Simulation summary

When PbTe (P6_3/mmc) is calculated with GFN1-xTB (tight binding), the volume is 30 Å^3/atom. Experiment gives PbTe (Fm-3m) a volume of 33.36 Å³/atom (120 K, diffraction).